First-principles data

[PBEsol] Mg3Y6Cu2Ni (Cmmm): near-Fermi-level density of states (DOS, window half-width ≈ 0.4 eV) = 0.848 states/eV per atom
[AM05] TiSe (titanium(II) selenide) (Pnma): near-Fermi-level density of states (DOS, window half-width ≈ 0.4 eV) = 0.618 states/eV per atom
[HSE06] TiNb2Fe2Pd (I4mm): near-Fermi-level density of states (DOS, window half-width ≈ 0.4 eV) = 0.489 states/eV per atom
[LDA] ScMnRuSi2 (I-4m2): near-Fermi-level density of states (DOS, window half-width ≈ 0.4 eV) = 0.640 states/eV per atom, spin polarization near the Fermi level = -15.05 %, highest spin magnetic moment among all atomic sites = 2.393 μ_B
[PBEsol] η-AuSn4 (Ccce): near-Fermi-level density of states (DOS, window half-width ≈ 0.4 eV) = 0.431 states/eV per atom
[rVV10] SiSe (silicon monoselenide) (P-1): near-Fermi-level density of states (DOS, window half-width ≈ 0.4 eV) = 0.079 states/eV per atom
[AM05] Ca3FeCu2O6 (C2/m): near-Fermi-level density of states (DOS, window half-width ≈ 0.4 eV) = 0.210 states/eV per atom, spin polarization near the Fermi level = -41.90 %, highest spin magnetic moment among all atomic sites = 2.678 μ_B
[PBEsol] spinel MgV2O4, (001) in-plane biaxial strain of +3%, no out-of-plane cell relaxation (remark: not the ground state): near-Fermi-level density of states (DOS, window half-width ≈ 0.4 eV) = 0.649 states/eV per atom, spin polarization near the Fermi level = 86.18 %, highest spin magnetic moment among all atomic sites = 1.601 μ_B, strain energy = 20.49 meV atom⁻¹, average in-plane stress (tensile positive) = 9.701 GPa [expt.: MgV2O4 (Fd-3m): ordered moment = 0.47 μB (for V, the component along c, at a low temperature, by neutron diffraction, on a single crystal)]
[WC] TaWNb8 (P-1): near-Fermi-level density of states (DOS, window half-width ≈ 0.4 eV) = 1.251 states/eV per atom
[r2SCAN] ordered Co2NiAl1.5In1.5 (I4/mmm): near-Fermi-level density of states (DOS, window half-width ≈ 0.4 eV) = 0.499 states/eV per atom, spin polarization near the Fermi level = -11.62 %, highest phonon frequency at q = 0 for the cell used in the calculation = 292.6 cm-1, highest spin magnetic moment among all atomic sites = 0.909 μ_B, ΔH_mix relative to Co2NiAl3 (P4/mmm) and Co2NiIn3 (P4/mmm) = 80.27 meV atom⁻¹
[HISS+SOC] ordered SnS0.5Se1.25Te0.25 (P3m1): near-Fermi-level density of states (DOS, window half-width ≈ 0.4 eV) = 0.112 states/eV per atom
[r2SCAN] V3Mn2Co (P4/mmm) (remark: doubtful: the cell isn't fully relaxed): near-Fermi-level density of states (DOS, window half-width ≈ 0.4 eV) = 0.861 states/eV per atom, spin polarization near the Fermi level = 13.48 %, highest spin magnetic moment among all atomic sites = 2.527 μ_B